Benchmark for TiAs (P63/mmc)

Lattice constant c: calculated: r2SCAN 12.04 Å; PBE 12.1 Å; PBEsol 11.97 Å | measured: 12.092 Å (powder XRD); 12.06 Å (powder); 12.05 Å (B_i); 12.064 Å (α, TiAs type, 298 K)
Lattice constant a: calculated: PBEsol 3.598 Å; r2SCAN 3.641 Å; PBE 3.651 Å | measured: 3.64 Å (powder); 3.643 Å (hexagonal TiP-type, 300 K, powder XRD); 3.642 Å (α, TiAs type, 298 K)